Calculations on MgHgTe2 in No. 38 with r2SCAN yield an orientationally averaged effective hole mass (harmonic average) of 0.194 m0 and a relative energy E_rel (reference: I-42d ordering) of -2.518 meV/atom.
Calculations on WNbS4 in P-6m2 with rev-vdW-DF2 yield an elastic stiffness constant C33 of 58.29 GPa, an elastic stiffness constant C44 of 11.88 GPa and a ν_VRH of 0.251.
Calculations on BeMnO2 in No. 122 (on the lattice of BeCdO2) with RS-DDH yield a calculated electronic band gap of 3.27 eV.
With r2SCAN+D3(BJ), we obtain for Pt2S3 in No. 166 (at 1.5 GPa) a dilatation ΔV/V of -2.988 %.
Calculations on Nb4AlGeC2 in No. 187 with r2SCAN yield a bulk modulus B of 189 GPa.
With HSE06, we obtain for HgCd3Se4 in No. 160 a calculated electronic band gap of 0.89 eV.
Calculations on Ru3NiAl4 in No. 65 (-0.8% uniaxial strain along [001]) with MACE-MPA-0 (machine-learned potential) yield an elastic strain energy of 0.803 meV/atom and a uniaxial normal stress (compression negative) of -2.430 GPa.
With rSCAN, we obtain for Ba2OTe in No. 129 (-2% biaxial strain in the (001) plane) a photon energy at which the absorption coefficient reaches 10 μm⁻¹ of 3.214 eV, an optical reflectivity at a wavelength of 589 nm of 18.27 %, a RI at 589 nm of 2.493, a k (589 nm) of 0.004, a RI at 193 nm of 2.012 and a k (193 nm) of 1.646.
Calculations on Ba3Cr2O8 in R-3m (+2.25% biaxial strain in the (10-10) plane) with SevenNet-0 (machine-learned potential) yield a volume per atom of 16.7 Å3/atom. Experiment gives unstrained Ba3Cr2O8 (R-3m) a volume of 15.68 Å³/atom (296 K, diffraction).
Calculations on Cd2SnSe3S in Cm with HSE06 yield a minimum first-shell distance around Cd of 2.563 Å and a first-shell Cd bond distance (max.) of 2.673 Å.
With r2SCAN+rVV10, we obtain for Sn2SSeTe2 in No. 156 an enthalpy of formation of -0.07 eV per atom.
Calculations on VS in Pnma (-2.4% biaxial strain in the (010) plane) with CHGNet 0.3.0 (machine-learned potential) yield an elastic strain energy of 9.926 meV/atom and a half-trace of the in-plane stress tensor (compression negative) of -4.211 GPa.